Computed values

Crystal	Symmetry	System	Theory	Remark	Result	measured
brookite TiO2	Pbca	(010) surface, 4.6 Å film	LDA	doubtful: it includes the strain energy of another functional's geometry	E_surf 1.03 J/m^2	TiO2 (brookite, Pbca): mean surface energy 1 J/m² (calorimetry)
Cs3K3ZnSe4	P63mc	-	PBE	-	E_f -1.05 eV per atom	-
Ni3Ir	Pm-3m	-	PBEsol	-	DOS within ~0.4 eV of EF 1.819 states/eV per atom	-
wurtzite gallium arsenide(10-10)	-	10.6 Å film	PBE+D3	-	ionisation energy 4.93 eV	GaAs (phase not stated): ionisation energy 5.47 eV (photothreshold)
ordered Cd0.25Hg0.5Zn0.25S	Cm	-	Stillinger-Weber (force field)	-	Hill shear modulus 26.56 GPa; aggregate Young's modulus Y (VRH) 70.44 GPa	-
NbMoS4	P-6m2	-	PBE+D3(BJ)	-	DOS within ~0.4 eV of EF 0.361 states/eV per atom	-
zinc silicon nitride (ZnSiN2)	R3m	(11-20) facet, 7.7 Å film	PBEsol	-	electron affinity 4.34 eV	-
ordered Ba0.5Ca1.5ZnN2	Amm2	-	PBE	-	mh* (harmonic average over directions) 0.684 m₀; Hill shear modulus 29.58 GPa; aggregate Young's modulus Y (VRH) 77.19 GPa; maximum zone-centre vibrational frequency of the computational cell 670.2 cm-1; Ca2ZnN2–Ba2ZnN2 mixing energy (I4/mmm endmembers as reference) 90.99 meV atom⁻¹; ν_VRH 0.305	-
ordered HgS0.5Te0.5	P6_3mc	point defect V_S×, 32-atom cell	PBE0	-	theoretical largest spacing between adjacent energy levels near the Fermi level 0.706 eV; theoretical energy gap between occupied and unoccupied states 0.706 eV	-
ordered Mg0.25Zn0.75O	R-3m	point defect N_O (next to 6 Zn), 1 in 16	PBE	-	theoretical energy gap between occupied and unoccupied states 0.000 eV	-
Ga4PAs2Sb	Cm	-	GFN1-xTB (tight binding)	-	V/N 24.8 Å3/atom	-
wurtzite silicon carbide	-	-	r2SCAN	-	V/N 10.3 Å3/atom	volume 10.34 Å³/atom (diffraction)
WSSe	P3m1	sheet, 4 layers	r2SCAN	doubtful	electron affinity 4.61 eV	-
Sr2CuO4	-	thin film exposing the (001) face, about 12 Å thick (on the ordered crystal's own axes), with Pb for the outermost Sr	LDA	-	theoretical band gap 0.00 eV	-
W2MoTeS2Se3	-	2D sheet	HSE03	doubtful: it includes the strain energy of another functional's geometry	alloy formation energy referenced to the corresponding W2MoS3Se3 and W2MoTe3Se3 sheets 9.480 meV atom⁻¹	-
GeSi11	Cm	point defect V_Si× (site 9 of 11), 36-atom cell	PBE	doubtful	net spin magnetisation per cell 0.333 μB; largest atomic spin magnetic moment 0.070 μB	-
YbMg2SbBi	P3m1	-	r2SCAN+rVV10	doubtful: it includes the strain energy of another functional's geometry	E_f -0.81 eV per atom	-
ordered In0.4Al0.6P0.8As0.2	R3m	point defect Ge_In (next to 4 P), 1 in 8	MACE-MPA-0 (machine-learned potential)	-	substitution energy E_sub 0.85 eV	-
InGaS3(11-20)	R3c	9.5 Å film	PBE	-	theoretical band gap 1.06 eV	bulk InGaS3 (P61): band gap 2.73 eV (imaging spectroscopic ellipsometry)
TiNiSi2	-	thin film exposing the (100) face, about 8 Å thick (on the ordered crystal's own axes), with Ta for the outermost Ti	PBEsol	-	mean nearest-neighbour distance 2.384 angstrom; separation of the outermost nuclei along the surface normal 6.109 angstrom; nearest-neighbour distance from a substitution site to the rest of the slab 2.478 angstrom	-
Al2Ga4P3As3	Cm	C substituting for P (next to 1 Al and 3 Ga), 1 in 9	PBE	-	theoretical largest spacing between adjacent energy levels near the Fermi level 0.885 eV; theoretical energy gap between occupied and unoccupied states 0.000 eV	-
ordered W0.5Mo0.5Si2	Cmme	point defect Ge_Si (next to 1 Mo, 5 Si and 4 W), 12.5% Ge	PBEsol	-	DOS within ~0.4 eV of EF 0.136 states/eV per atom	-
Cs3La3Si2I4	Cc	Ca substituting for La (site 1 of 3), 1 in 6	PBE	-	substitution energy E_sub 0.31 eV	-
MgZnGeO4	Imma	point defect V_Mg×, 28-atom cell	RPBE	-	theoretical largest spacing between adjacent energy levels near the Fermi level 2.282 eV; theoretical energy gap between occupied and unoccupied states 0.000 eV	-